compound; space group; system; functional; remark; result; experimental value
Cs2BaSn2Te4; C2/m, #12; neutral V(Te) defect (7-fold site), 27-atom cell, chemical potentials of the pure elements; DFT-PBEsol; -; defect formation energy 1.9 eV; -
Y2Sc5InN8; P4/mmm; neutral N vacancy (next to 2 In, 2 Sc and 2 Y), 32-atom cell, from the pure elements; DFT-PBEsol; -; defect formation energy 1.9 eV; -
ZrO2; P42/nmc; Ga substituting for Zr, 1 in 8; DFT-HSE06; -; "calculated widest gap near the Fermi level 5.258 eV; calculated gap between filled and empty levels 0.000 eV; net spin moment of the cell 1 μB; largest spin moment on one atom 0.150 μB"; undoped ZrO2 (tetragonal, P42/nmc): band gap 5.8 eV
AgAlO2; Pna21; Cu substituting for Ag, 1 in 8; r²SCANh; -; "calculated widest gap near the Fermi level 1.235 eV; calculated gap between filled and empty levels 1.235 eV"; undoped AgAlO2 (Pna21): band gap 2.83 eV
YLu3W4N12; C2, #5; -; SevenNet-l3i5 (machine-learned potential); -; volume 15 Å³ per atom; -
ScInGaN3; C2; neutral Ga vacancy (site 1 of 2), 36-atom cell; DFT-r2SCAN; -; "mean outward shift of the defect site's first shell of neighbours 0.162 Å; largest shift of a host atom 0.202 Å"; -
W3Mo2GeSi9; Fmm2, #42; neutral V(W) defect (next to 10 Si), 45-atom supercell; r²SCAN+rVV10; -; density of states within about 0.4 eV of the Fermi level 0.121 states/eV per atom; -
Ti2Ni2GeSi (010); Pmc21, #26; film thickness 14.0 Å; BEEF-vdW; -; work function 4.1 eV; -
BaSrPd2Te2; Pc; -; MGGAC; doubtful; hole mass (harmonic mean over directions) 0.366 m_e; -
alpha′-Ag3In; Pm-3m; Li substituting for Ag, 1 in 24; DFT (LDA); doubtful; density of states within about 0.4 eV of the Fermi level 0.323 states/eV per atom; -
Y2CoAg (110); P4/mmm, #123; film thickness 9.5 Å; DFT-HSE06; doubtful; density of states within about 0.2 eV of the Fermi level 0.527 states/eV per atom; -
Zn4SnPbTe8; Amm2, #38; -; DFT-r2SCAN; -; volume 33 Å³ per atom; -
Co2HfSi2; I4/mmm, #139; Re(Si) defect, on 1 of 10 sublattice sites; DFT-r2SCAN; -; substitution energy 3.5 eV; -
A15 Mo3Sn; Pm-3n, #223; -; DFT-HSE06; -; density of states within about 0.4 eV of the Fermi level 0.462 states/eV per atom; -
Ca2NH (11-20); R-3m, #166; film thickness 3.5 Å; DFT-PBEsol; -; surface energy 1.0 J/m²; -
W2RuSe4; P-1, #2; -; DFT-HSE06; -; calculated smallest direct gap 1.111 eV; -
Co2PdNi4 (11-20); R3m, #160; film thickness 6.3 Å; DFT-PBEsol; -; work function 4.6 eV; -
PbSn3Te4; Cmmm, #65; Bi(Sn) defect (site 1 of 2), on 1 of 12 sublattice sites; DFT-HSE06; doubtful: it includes the strain energy of another functional's geometry; substitution energy 0.8 eV; -
Fe2Al; P-3m1; (0001) surface, 10.2 Å film; DFT (LDA); -; "density of states within about 0.2 eV of the Fermi level 0.753 states/eV per atom; spin polarisation near the Fermi level -27.35 %; largest spin moment on one atom 2.239 μB; magnetocrystalline anisotropy (positive for an easy axis) -0.078 meV/atom; magnetocrystalline anisotropy per area of the film (positive for an easy axis) -1.109 mJ/m²; orbital moment of the most magnetic element 0.049 μB"; -
Si4GeSn3; Pmm2, #25; neutral V(Ge) defect, 32-atom supercell; DFT-PBEsol; -; density of states within about 0.4 eV of the Fermi level 0.219 states/eV per atom; -
Pd3Bi (100); Pmma, #51; film thickness 16.4 Å; DFT-PBEsol; -; surface energy 1.1 J/m²; -
MoP; I41md, #109; -; r²SCAN+SOC; -; energy of formation -0.7 eV per atom; -
β-Ti3Au; Pm-3n, #223; Hf(Ti) defect, on 1 of 24 sublattice sites; DFT-r2SCAN; -; substitution energy 0.2 eV; -
Ti3GaO; Cmcm; -; DFT-r2SCAN; -; volume 13 Å³ per atom; -
La2NiPdZn; Cm, #8; -; DFT-PBEsol; -; "transverse speed of sound in a polycrystal 1.679 km/s; elastic Debye temperature 204.8 K"; -
ScFe6Ge4; R-3m, #166; -; PET-OMat-S (machine-learned potential); not the ground state; energy of formation -0.3 eV per atom; -
Ti5Ge (100); Cmmm, #65; film thickness 7.8 Å; HISS; doubtful: it includes the strain energy of another functional's geometry; surface energy 1.9 J/m²; -
CsBi2Br7; P-1, #2; Sn(Bi) defect (site 2 of 2), on 1 of 8 sublattice sites; DFT (LDA); doubtful: it includes the strain energy of another functional's geometry; substitution energy 0.5 eV; -
PbFAt; -; Sb(Pb) defect in a sheet, on 1 of 8 sublattice sites; DFT-r2SCAN; -; substitution energy 2.2 eV; -
NaZr2AsTe2 (11-20); R-3m, #166; film thickness 7.9 Å; r²SCAN+SOC; doubtful: it includes the strain energy of another functional's geometry; surface energy 0.8 J/m²; -
CuBiSF2 (110); Cmcm, #63; film thickness 7.3 Å; DFT-HSE06; -; calculated smallest direct gap 3.601 eV; -
Sn5BiSe6 (010); C2/m, #12; film thickness 18.6 Å; DFT (LDA); -; density of states within about 0.2 eV of the Fermi level 0.281 states/eV per atom; -